DFT results

In the lab, CuTi (amorphous) shows a density of 6.25 g/cm³. B2 CuTi (Pm-3m) was studied in PBEsol, where its density equals 6.562 g/cm³, its mean distance to the nearest neighbour equals 2.636 Å, its lattice constant a equals 3.044 Å and its mean distance from the Ti site to its 8 nearest neighbours equals 2.636 Å. CaMgAg3AuIn2 (R-3m) was studied in PBEsol, where its density equals 8.595 g/cm³, its mean distance to the nearest neighbour equals 2.850 Å, its lattice constant a equals 4.763 Å and its lattice constant c equals 48.06 Å. Zn2SnGeP4 (C2) (C2 ordered phase) was studied in HSE06, where its density equals 4.330 g/cm³, its mean distance to the nearest neighbour equals 2.371 Å, its lattice constant a equals 7.871 Å, its lattice constant b equals 11.03 Å, its lattice constant c equals 12.46 Å and its β of the conventional cell equals 108.4 °. Sr2Pt4AgAs3 (P-4m2) was studied in r2SCAN, where its density equals 10.57 g/cm³, its mean distance to the nearest neighbour equals 2.677 Å, its lattice constant a equals 4.488 Å, its lattice constant c equals 10.04 Å and its mean distance from the As site to its first shell of neighbours equals 2.560 Å. CsLiZrF6 (P-31c) was studied in HSE06, where its density equals 3.352 g/cm³, its mean distance to the nearest neighbour equals 2.133 Å, its lattice constant a equals 5.505 Å and its lattice constant c equals 13.03 Å. Experimentally, Au3In2 (P-3m1) has a = 4.537, c = 5.659 Å (X-ray diffraction). Au3In2 (P-3m1) was studied in r2SCAN, where its density equals 12.82 g/cm³, its mean distance to the nearest neighbour equals 2.795 Å, its lattice constant a equals 4.629 Å, its lattice constant c equals 5.728 Å and its mean distance from the Au site to its first shell of neighbours equals 2.987 Å. In experiments on TbAuCu4 (F-43m), a = 7.134 Å (AuBe5 type, 298 K, annealed at 500 C, value read from a graph, X-ray powder diffraction). Within PBEsol, TbAuCu4 (F-43m) is found to have a density of 11.77 g/cm³, a mean distance to the nearest neighbour of 2.610 Å, a lattice constant a of 7.009 Å and a mean distance from the Tb site to its 16 nearest neighbours of 2.939 Å. In the lab, VS (phase not stated) shows a density of 4.89 g/cm³ (specific gravity). VS (Fm-3m) was studied in r2SCAN (remark: not the ground state), where its density equals 4.058 g/cm³, its mean distance to the nearest neighbour equals 2.570 Å, its lattice constant a equals 5.141 Å and its shortest distance from V to another atom equals 2.570 Å. Within PBEsol, Ce2Ag2O2TeS (Imma) is found to have a density of 7.587 g/cm³, a mean distance to the nearest neighbour of 2.540 Å, a lattice constant a of 5.654 Å, a lattice constant b of 5.696 Å, a lattice constant c of 18.69 Å and a mean distance from the Ag site to its 7 nearest neighbours of 2.787 Å. Within r²SCAN+D3(BJ), Ti2VS4Te2 (P3m1) is found to have a density of 4.508 g/cm³, a mean distance to the nearest neighbour of 2.528 Å, a lattice constant a of 3.401 Å, a lattice constant c of 19.50 Å and a mean distance from the Ti site to its 6 nearest neighbours of 2.458 Å. Within PBEsol, V4WIn3 (P4/mmm) is found to have a density of 9.379 g/cm³, a mean distance to the nearest neighbour of 2.733 Å, a lattice constant a of 3.132 Å, a lattice constant c of 13.22 Å and a mean distance from the V site to its first shell of neighbours of 2.881 Å. Mg4SSe3 (Pmm2) was studied in r2SCAN, where its density equals 3.000 g/cm³, its mean distance to the nearest neighbour equals 2.517 Å, its lattice constant a equals 4.154 Å, its lattice constant b equals 8.319 Å, its lattice constant c equals 5.866 Å and its mean distance from the Mg site to its 4 nearest neighbours equals 2.545 Å. Within r2SCAN, ScSb (P6_3/mmc) (initially NiAs-type) is found to have a density of 5.328 g/cm³, a mean distance to the nearest neighbour of 2.962 Å, a lattice constant a of 4.156 Å, a lattice constant c of 6.946 Å and a shortest distance from Sc to another atom of 2.962 Å. Ti3VMo4Pd4 (P-1) was studied in r2SCAN, where its density equals 9.113 g/cm³, its mean distance to the nearest neighbour equals 2.618 Å, its lattice constant a equals 6.301 Å, its lattice constant b equals 6.301 Å and its lattice constant c equals 9.739 Å. Within r2SCAN, ZrSi4C5 (R3m) is found to have a density of 3.813 g/cm³, a mean distance to the nearest neighbour of 1.915 Å, a lattice constant a of 3.170 Å, a lattice constant c of 39.59 Å and a mean distance from the Zr site to its 4 nearest neighbours of 2.122 Å. LaZr2Pb (Cmcm) was studied in r2SCAN, where its density equals 7.649 g/cm³, its mean distance to the nearest neighbour equals 3.203 Å, its lattice constant a equals 4.532 Å, its lattice constant b equals 22.27 Å, its lattice constant c equals 4.548 Å and its mean distance from the Pb site to its 9 nearest neighbours equals 3.307 Å. Cr5Ru3 (Cmmm) was studied in PBEsol, where its density equals 9.534 g/cm³, its mean distance to the nearest neighbour equals 2.463 Å, its lattice constant a equals 6.210 Å, its lattice constant b equals 7.907 Å, its lattice constant c equals 3.995 Å and its mean distance from the Ru site to its 14 nearest neighbours equals 2.690 Å. Within HSE06, CdZnSe2 (Pna21) is found to have a density of 5.381 g/cm³, a mean distance to the nearest neighbour of 2.514 Å, a lattice constant a of 7.225 Å, a lattice constant b of 8.384 Å, a lattice constant c of 6.841 Å and a mean distance from the Se site to its 4 nearest neighbours of 2.565 Å. Within r2SCAN, KCaHf2O6 (Cmmm) is found to have a density of 6.499 g/cm³, a mean distance to the nearest neighbour of 2.180 Å, a lattice constant a of 8.135 Å, a lattice constant b of 8.159 Å, a lattice constant c of 4.097 Å and a mean distance from the Hf site to its 6 nearest neighbours of 2.058 Å. Pd8Sn3 (C2/m) was studied in PBEsol, where its density equals 11.46 g/cm³, its mean distance to the nearest neighbour equals 2.735 Å, its lattice constant a equals 8.531 Å, its lattice constant b equals 4.041 Å, its lattice constant c equals 10.64 Å and its β of the conventional cell equals 107.4 °. Fe3Mn2Pt4Ag3 (P2/m) was studied in PBEsol, where its density equals 13.32 g/cm³, its mean distance to the nearest neighbour equals 2.653 Å, its lattice constant a equals 5.425 Å, its lattice constant b equals 3.893 Å, its lattice constant c equals 8.581 Å and its β of the conventional cell equals 108.1 °. Within r2SCAN, Sr2LuFeO6 (Fm-3m) (-2% equibiaxial strain in (001)) (remark: not the ground state) is found to have a density of 6.764 g/cm³, a mean distance to the nearest neighbour of 2.045 Å, a shortest distance from Lu to its first shell of neighbours of 2.097 Å, a longest distance from Lu to its first shell of neighbours of 2.152 Å and a strain normal to the (001) plane of 1.159 %. YAg2Ga2 (I4/mmm) was studied in r2SCAN, where its density equals 7.550 g/cm³, its mean distance to the nearest neighbour equals 2.645 Å, its lattice constant a equals 4.266 Å, its lattice constant c equals 10.73 Å and its mean distance from the Ga site to its 5 nearest neighbours equals 2.559 Å. Li2SiTe3 (P31m) was studied in PBEsol, where its density equals 4.214 g/cm³, its mean distance to the nearest neighbour equals 2.543 Å, its lattice constant a equals 7.590 Å, its lattice constant c equals 6.709 Å and its mean distance from the Li site to its 4 nearest neighbours equals 2.844 Å.